Computed values

When monoclinic intermetallic CoNiCu in Cm (under uniaxial strain of -2% in the [010] direction) is calculated with EAM (force field), the atomic volume is 11.2 Å³ per atom.
When Ga3ScO6 in R-3 (R-3 order with 29% unlike pairs) is calculated with GFN1-xTB (tight binding), the atomic volume is 10.2 Å³ per atom.
When orthorhombic Cs2MnS2 (cesium manganese sulfide) in Ibam (under uniaxial strain of -1.5% in the [001] direction) is calculated with DFT (PBEsol), the atomic volume is 31.5 Å³ per atom. Experiment gives unstrained Cs2MnS2 (Ibam) a volume of 33.54 Å³/atom (diffraction).
We ran DFT (PBEsol) on cubic ordered Sn0.125Ge0.875 in P-43m and found that its atomic volume is 24.3 Å³ per atom.